Q: What does DFT-HSE06 give for monoclinic LiO$_{4}$Ti$_{2}$ (space group P2/m)?
A: The theoretical band gap is 0.00 eV.

Task: estimate the DFT-HSE06 result for hexagonal Ag$_{5}$RbS$_{3}$ (space group P$\bar{6}$2c).
Answer: theoretical band gap 1.29 eV

When Ag (Fm-3m) is measured, the band gap is 0 eV (a metal, no gap).
Task: estimate the DFT-r2SCAN result for Ag (space group R-3m).
Answer: theoretical band gap 0.00 eV

Q: What does DFT-r2SCAN give for orthorhombic Bi$_{3}$SnTi$_{12}$ (space group Pmmm)?
A: The theoretical band gap is 0.00 eV.

Task: estimate the GW (G0W0@r2SCAN) result for monoclinic OsPS (space group P2$_{1}$/c).
Answer: theoretical band gap 1.40 eV

Q: What does DFT-HSE06 give for tetragonal CdKP (space group P4/nmm)?
A: The theoretical band gap is 1.33 eV.

Task: estimate the DFT-r2SCAN result for orthorhombic CoGe$_{2}$Y$_{3}$ (space group Pnma).
Answer: theoretical band gap 0.00 eV

Q: What does r2SCAN+U give for hexagonal Mn$_{3}$O$_{8}$Zn$_{2}$ (space group P6$_{3}$mc)?
A: The theoretical band gap is 1.53 eV.

Q: What does DFT-HSE06 give for monoclinic MgPt$_{8}$Rh$_{2}$ (space group C2/m)?
A: The theoretical band gap is 0.00 eV.

Task: estimate the DFT-HSE06 result for KGeClF2 (space group P21/m).
Answer: theoretical band gap 4.67 eV

Task: estimate the DFT-HSE06 result for TlIn2IO8 (space group Cmmm).
Answer: theoretical band gap 1.61 eV

Q: What does r2SCAN+rVV10 give for monoclinic Cl$_{8}$NaPb$_{2}$Pu (space group P2/m)?
A: The theoretical band gap is 1.11 eV.